formula	symmetry	case	experiment	theory	remark	result
KLaCrO4	Cmcm	Amm2 order with 78% unlike pairs	-	PBE	-	electronic density of states near the Fermi level (within about 0.4 eV) 0.338 states/eV per atom; electron spin polarization in an energy window around E_F 94.80 %; largest atomic spin magnetic moment 1.503 μ_B; ΔE relative to the I4mm configuration -5.317 meV atom⁻¹
Sn2GePb	Pmm2	-	-	PET-MAD-S 1.6 (machine-learned potential)	-	enthalpy of formation 0.11 eV atom⁻¹
Ge₂Au₂Te₅	#164	lattice fixed to that of Ge₂Ga₂Te₅	-	rVV10	doubtful	electronic density of states near the Fermi level (within about 0.2 eV) 0.530 states/eV per atom
hexagonal La2O3	P-3m1	-1.5% biaxial strain in the (0001) plane	unstrained La2O3 (P-3m1): highest zone-centre phonon 408 cm⁻¹ (single crystal, Raman spectroscopy)	r2SCAN	without LO-TO splitting	ω_max(Γ) 444 cm-1
HfZrN2	C2/m	-1.2% uniaxial strain along [010]	-	LDA	-	electronic density of states near the Fermi level (within about 0.2 eV) 0.304 states/eV per atom
SnSi₂Ge₃	#119	(001)-plane biaxial strain: +3%, cell clamped out of plane	-	GFN1-xTB (tight binding)	-	wavenumber of the lowest-lying optical phonon at the Brillouin zone centre (negative if imaginary) 55.39 cm-1
As₄PI	#99	-	-	rev-vdW-DF2	doubtful	c lattice constant 11.56 angstrom
intermetallic WMo₂	#69	(100) plane strained biaxially by -1%	-	CHGNet 0.3.0 (machine-learned potential)	-	cell volume per atom 16.0 Å³ per atom
intermetallic Ni₃Cu₃Sn₂	#6	-	-	MACE-MPA-0 (machine-learned potential)	-	bulk modulus K 135 GPa
NaLiSe₂ (sodium lithium selenide)	#194	-	-	r2SCAN+D4	-	calculated bandgap 0.71 eV
Zn₂SSe	#115	-	-	PBE	-	cell volume per atom 21.8 Å³ per atom
InGaAl₂N₄ (indium gallium aluminum nitride)	#111	-	-	PW91	-	cell volume per atom 12.1 Å³ per atom